Calculated properties

We ran PBEsol on TaWNbRu (F-43m) and found that its mean atomic volume is 15.8 Å^3/atom.
When tetragonal Co<sub>3</sub>Zn (P4/mmm) is calculated with MACE-MPA-0 (machine-learned potential), the mean atomic volume is 11.7 Å^3/atom.
We ran SOGGA on orthorhombic GeNiTi (Pnma) and found that its mean atomic volume is 13.4 Å^3/atom.
We ran rev-vdW-DF2 on trigonal ordered GaSe<sub>0.5</sub>S<sub>0.5</sub> (P3m1) and found that its mean atomic volume is 23.6 Å^3/atom.
We ran r²SCAN+D3(BJ) on monoclinic BHS (P2<sub>1</sub>/m) and found that its mean atomic volume is 13.1 Å^3/atom.
When SnGe2 (P-3m1) (-0.5% biaxial strain in the (0001) plane) is calculated with GFN1-xTB (tight binding), the mean atomic volume is 26.9 Å^3/atom.
When tetragonal CuTiW (P4/nmm) ((110) in-plane biaxial strain of +2.4%) is calculated with PET-MAD-S 1.6 (machine-learned potential), the mean atomic volume is 15.0 Å^3/atom.
We ran HISS on tetragonal Co<sub>2</sub>NiPt (I4/mmm) ((100) in-plane biaxial strain of -2%) (remark: doubtful: the run may have ended in a false, metastable or unconverged electronic or spin state) and found that its mean atomic volume is 13.2 Å^3/atom.
When cubic IK<sub>2</sub>O<sub>6</sub>Y (Fm-3m) is calculated with PBEsol, the mean atomic volume is 13.8 Å^3/atom.
We ran EAM (force field) on TiAu3 (Fmmm) (remark: doubtful: it relaxed to a cell whose proportions differ from the given one's by over 8%) and found that its mean atomic volume is 17.5 Å^3/atom.
We ran r2SCAN on tetragonal HKRb<sub>2</sub>Te (P4/mmm) (+3% strain applied along the [100] axis) and found that its mean atomic volume is 34.5 Å^3/atom.
When tetragonal AlGeRu<sub>4</sub>Zn<sub>2</sub> (P4/mmm) is calculated with r²SCAN+D3(BJ)-ATM, the mean atomic volume is 13.2 Å^3/atom.
When monoclinic Hf<sub>2</sub>O<sub>7</sub>Sc<sub>2</sub> (C2/m) is calculated with BLYP, the mean atomic volume is 15.3 Å^3/atom.
We ran LDA on tetragonal AsTa (I4<sub>1</sub>md) (pressurized to 8 GPa) and found that its mean atomic volume is 16.0 Å^3/atom.
When tetragonal Cu<sub>4</sub>Pd (I4/m) (+1.5% strain applied along the [001] axis) is calculated with r²SCAN+SOC, the mean atomic volume is 12.2 Å^3/atom. In the lab, unstrained Cu4Pd (P42/m) shows a volume of 12.44 Å³/atom (diffraction).
When Cd3Zn4Se7 (R3m) (+2% biaxial strain in the (0001) plane) is calculated with r²SCAN+D4, the mean atomic volume is 25.6 Å^3/atom.